With LDA, we obtain for CaMoS2Cl in I-4m2 a formation energy of -1.23 eV/atom. Calculations on Zn4Te3S in Cm with r²SCAN yield a volume of 26.2 Å³/atom. Calculations on Sn5S4Te in I4/m with SevenNet-l3i5 (machine-learned potential) yield a formation energy of -0.36 eV/atom. Calculations on PbMgSSe in Pmm2 with r²SCAN yield a volume of 30.4 Å³/atom. With SevenNet-l3i5+D3(BJ) (machine-learned potential), we obtain for MgCdTe2 in I-42d a formation energy of -0.59 eV/atom. With PBEsol, we obtain for Ba2LiSbO4 in P4/mmm a density of 5.180 g/cm³, a mean distance to the nearest neighbour of 2.207 Å, a lattice constant a of 4.270 Å, a lattice constant c of 8.218 Å and a mean distance from the Sb site to its 6 nearest neighbours of 2.176 Å. Calculations on Tl2OsCl3Br3 in Fmm2 (biaxial ε_∥ = +3.6%, (001) plane) with PBEsol yield a longest distance from Os to its first shell of neighbours of 2.472 Å and a strain normal to the (001) plane of -4.414 %. With PBE, we obtain for LaSc2S4Br in P4/mmm (remark: doubtful) a mean electronic relative permittivity of 6.036 and a long-wavelength refractive index (mean over directions) of 2.457. Calculations on ZrTiN2 in R-3m (-1.5% biaxial strain in the (0001) plane) with PBEsol yield a strain normal to the (0001) plane of 1.201 %. With LDA, we obtain for In2PAs in P-4m2 (at 4 GPa) a volume of 24.5 Å³/atom. With PBEsol, we obtain for Sr2HfSnO6 in P4/mmm (at 5 gigapascals) a lattice constant a of 4.051 Å, a lattice constant c of 8.047 Å, a density of 7.149 g/cm³, a mean distance to the nearest neighbour of 2.181 Å, a shortest distance from Sr to its first shell of neighbours of 2.842 Å and a longest distance from Sr to its first shell of neighbours of 2.868 Å. With LDA, we obtain for ZrTi3Si4 in Pm a density of states within about 0.2 eV of the Fermi level of 0.324 states/eV per atom. Calculations on NiAsSe in P213 (at 8 gigapascals) with rSCAN yield a density of states within about 0.4 eV of the Fermi level of 0.446 states/eV per atom. Calculations on β-Si3N4 (at 3 gigapascals) with PBEsol yield a volume of 10.3 Å³/atom. Measurements on Si3N4 (P63/m) at ambient pressure find a volume of 10.40 Å³/atom (295 K, diffraction). Calculations on Al2B2N3As in Pmm2 with LDA yield an electron effective mass of 0.32 m_e. With r²SCAN, we obtain for Cd2ZnSeTe2 in Imm2 (biaxial ε_∥ = +2%, (100) plane) a hole mass (harmonic mean over directions) of 0.204 m_e, an energy relative to the unstrained cell of 5.743 meV/atom and a mean in-plane stress, positive in tension of 1.572 GPa. With RPBE, we obtain for Sc5In2GaN8 in Cm (-0.75% uniaxial strain along [100]) a calculated band gap of 1.12 eV. With MACE-MPA-0 (machine-learned potential), we obtain for InB2P3 in Fmm2 (remark: doubtful: it includes the strain energy of another functional's geometry) a formation energy of 0.29 eV/atom. Calculations on GeBi2Te4 in I-4m2 with GFN1-xTB (tight binding) (remark: without LO-TO splitting) yield a highest zone-center phonon of 148 cm-1. Experimentally, GeBi2Te4 (R-3m) has a highest zone-centre phonon of 152 cm⁻¹ (single crystal, 300 K, Raman scattering). Calculations on Ca2V12As4P3 in P-6 with PBE yield a volume of 14.8 Å³/atom. With PBEsol, we obtain for Na3LiI4 in R-3m a hole mass (harmonic mean over directions) of 0.831 m_e. Calculations on a free-standing 2D crystal of Sn2SSe (at the lattice parameters of Ge2SSe) with PBE yield an electron effective mass of 1.40 m_e. Calculations on delta-ZrH2 with PBE yield a lowest optical phonon at the zone centre (negative if imaginary) of 1047 cm⁻¹. Calculations on HfTaC2 in P4/mmm with optB88-vdW yield a density of states within about 0.2 eV of the Fermi level of 0.268 states/eV per atom, a mean Fermi velocity of 8.052 10⁵ m/s, a shear modulus (Hill average) of 209.7 GPa, a Young's modulus (Hill average) of 503.8 GPa, an elastic constant C11 of 548.4 GPa and an elastic constant C12 of 175.3 GPa. Experiment gives HfTaC2 (alloy, Fm-3m) a Young's modulus of 559.3 GPa. With PET-OMat-S (machine-learned potential), we obtain for CrTiCN in Cm (under uniaxial strain of +2.4% in the [010] direction) an energy relative to the unstrained cell of 5.050 meV/atom and a uniaxial stress, positive in tension of 7.578 GPa. Calculations on Al2AsSb in P3m1 with PBEsol0 yield a calculated band gap of 1.55 eV. Calculations on Cd5S3Se2 in R-3m with PBEsol yield a formation energy of -0.50 eV/atom. With PBE, we obtain for L12 Mg3In a density of states within about 0.2 eV of the Fermi level of 0.401 states/eV per atom and a mean Fermi velocity of 10.58 10⁵ m/s. Calculations on Ga2AlN2Sb in P3m1 with MACE-MPA-0 (machine-learned potential) yield an elastic constant C44 of 9.87 GPa and a Poisson's ratio (Hill average) of 0.316. With HSE06@PBE, we obtain for beta-Li3N a calculated smallest direct gap of 3.367 eV. Calculations on PbSi2C2Sn in P3m1 (biaxial ε_∥ = +1.5%, (0001) plane) with rev-vdW-DF2 yield a density of states within about 0.2 eV of the Fermi level of 0.302 states/eV per atom, an energy relative to the unstrained cell of 7.679 meV/atom and a mean in-plane stress, positive in tension of 4.715 GPa. Calculations on PbGe3 in P3m1 with SevenNet-l3i5 (machine-learned potential) yield a shear modulus (Hill average) of 12.62 GPa, a Young's modulus (Hill average) of 34.85 GPa, an elastic constant C11 of 66.02 GPa, an elastic constant C12 of 39.04 GPa, an elastic constant C13 of 39.35 GPa and an elastic constant C33 of 73.08 GPa.